* CSi11 [Cm]: GFN1-xTB (tight binding) volume 20 Å3/atom
* VW3Ge2Si6 [Cm], (100) in-plane biaxial strain of +2%: r2SCAN meta-GGA average DOS within approximately ±0.4 eV of the Fermi level 0.253 states/eV per atom
* K2TaNbO6 (potassium tantalum niobium oxide) [Fm-3m]: DFT (PBE) volume 13 Å3/atom
* intermetallic IrAgGa6 [P-6m2], 2 GPa: PET-OMAD-S (machine-learned potential) volume 17 Å3/atom
* Zn3Pb5O8 (zinc lead oxide) [P4mm]: MACE-MPA-0+D3(BJ) (machine-learned potential) (remark: without LO-TO splitting) top zone-centre optical mode 542 1/cm
* BiSb3SeTe5, nanosheet: DFT-LDA (remark: doubtful) ionization potential (IP) 5.2 eV
* intermetallic TaMo2 [I4/mmm]: r2SCAN meta-GGA average DOS within approximately ±0.2 eV of the Fermi level 0.390 states/eV per atom, average v_F 8.255 10⁵ m/s
* B2Al4AsPSb4 [P3m1]: PET-OMAD-S+D3(BJ) (machine-learned potential) Hill shear modulus 32.49 GPa, Hill-averaged Young's modulus 84.91 GPa, C11 117.2 GPa, C12 47.57 GPa, C13 44.21 GPa, C33 157.3 GPa
* Al2Zr2O7 (aluminum zirconium oxide) [C2/m], 8 GPa: MS2 calculated band gap 3.8 eV
* W3Ge2Si4 [Fmm2]: r2SCAN meta-GGA (remark: doubtful) average DOS within approximately ±0.2 eV of the Fermi level 0.086 states/eV per atom
* CuPt-ordered InAlP2 [R3m], 0.5 GPa: HSE06@PBE calculated direct gap E_g,dir 2.435 eV [measured: Al0.5In0.5P (alloy, F-43m): smallest direct gap = 2.61 eV (film, 6e+17 carriers per cm³, p-type cladding layer in laser structure, photoreflectance)]
* Sr2CoFeF9 (strontium cobalt iron fluoride) [P21]: PBE+U E_f -3.3 eV atom⁻¹
* Mg3Mn4O7 (magnesium manganese oxide) [Immm], (100) in-plane biaxial strain of -3.6%: PET-OMat-S (machine-learned potential) E_strain 26.18 meV per atom, ⟨σ_∥⟩ (tension positive) -11.32 GPa
* tellurium (Te) [P3121]: r2SCAN meta-GGA B_0 16 GPa [measured: bulk modulus = 22 GPa (trigonal)]
* MgCdSTe [R3m], -1% biaxial strain in the (11-20) plane: DFT (PBE) E_strain 1.458 meV per atom, ⟨σ_∥⟩ (tension positive) -0.717 GPa
* Ta3WC4 (tantalum tungsten carbide) [R-3m], 20 GPa: DFT (PBE) average DOS within approximately ±0.2 eV of the Fermi level 0.317 states/eV per atom
* niobium monophosphide (NbP) [P-6m2], biaxially strained by +1.5% in the (0001) plane, cell otherwise fixed: SCAN calculated band gap 0.0 eV [measured: unstrained NbP (non-centrosymmetric tetragonal, I41md): band gap = 0 eV (metallic, no gap)]
* Zn2GeO3 [P3m1]: DFT-LDA volume 13 Å3/atom
* TaTiSi2 (tantalum titanium silicide) [Cmmm]: r2SCAN meta-GGA average DOS within approximately ±0.2 eV of the Fermi level 0.461 states/eV per atom, average v_F 4.765 10⁵ m/s
* KLaRu2O6 (potassium lanthanum ruthenium oxide) [P4/mmm]: SevenNet-0 (machine-learned potential) Hill shear modulus 54.38 GPa, Hill-averaged Young's modulus 145.7 GPa, C11 216.4 GPa, C12 112.7 GPa, C13 113.4 GPa, C33 250.5 GPa
* intermetallic Cu6PtGa [P4/mmm], biaxially strained by -3% in the (110) plane, cell otherwise fixed: DFT (PBE) average DOS within approximately ±0.2 eV of the Fermi level 0.345 states/eV per atom, E_strain 26.51 meV per atom, ⟨σ_∥⟩ (tension positive) -11.64 GPa
* h-BN [P63/mmc]: rev-vdW-DF2 unit-cell edge length a 2.512 Å, lattice constant c 6.584 Å, volumetric mass density 2.291 g/cc, mean nearest-neighbour (NN) spacing 1.450 Å, shortest B nearest-neighbor distance 1.450 Å [measured: a = 2.504, c = 6.666 Å (hexagonal (h-BN)), density = 2.25 g/cm³ (layered, graphite-like)]
* PdPt3 [Pm-3m]: WC (remark: doubtful: it includes the strain energy of another functional's geometry) E_f 0.0 eV atom⁻¹
* TaGe (tantalum germanide) [I41md]: DFT-LDA calculated band gap 0.0 eV